Computed values

1. TaNbO5 [P2/m]: PBEsol (remark: doubtful) electron effective mass 0.65 m0
2. hcp Au [P63/mmc]: CHGNet 0.3.0 (machine-learned potential) volume per atom 18 Å³ per atom [experiment: volume = 17.77 Å³/atom (diffraction)]
3. Sn4SiGe3 [No. 156]: LDA mean density of states in a window of roughly ±0.2 eV centred on EF 0.093 states/eV per atom
4. hexagonal BaVSe3, +1% biaxial strain parallel to (0001): PBE lattice parameter along the a axis 7.082 Å, length of lattice vector c 5.947 Å, mass density 5.467 g/cm3, mean NN distance 2.723 Å, shortest V–X distance (X in the first shell) 2.519 Å, longest V bond length in the first coordination shell 2.519 Å [experiment: unstrained BaVSe3 (P63/mmc): a = 6.999, c = 5.862 Å (295 K)]
5. CoCuTe4 [No. 14], -1.5% biaxial strain parallel to (001): PBEsol volume per atom 21 Å³ per atom
6. C15 CaPt2 [Fd-3m]: r2SCAN volume per atom 19 Å³ per atom
7. Al2Ga6Te3Se3S2 [No. 6], under 6 GPa: PBE+D3 calculated band gap 0.5 eV
8. titanium(IV) oxide(B) [No. 12], +2.4% biaxial strain parallel to (010): PBEsol (remark: doubtful) harmonic mean of the directional hole effective masses 2.829 m0 [experiment: unstrained TiO2 (anatase, I41/amd): hole mass = 0.8 m_e]